[PET-OMAD-S+D3(BJ) (machine-learned potential)] MgCdZn2S4 (space group No. 121), +1.5% uniaxial deformation along [110]: volume = 20.8 Å³ per atom
[HSE06] A15 Nb3Ge (space group Pm-3n), +1.5% uniaxial strain along [110]: volume = 16.9 Å³ per atom [experiment: unstrained Nb3Ge (Pm-3n): volume 17.25 Å³/atom (diffraction)]
[r2SCAN+rVV10] SnCdTe2 (space group No. 156): volume = 36.8 Å³ per atom
[r2SCAN] MnP (manganese phosphide) (space group No. 63): volume = 11.3 Å³ per atom [experiment: MnP (Pnma): volume 12.34 Å³/atom (diffraction)]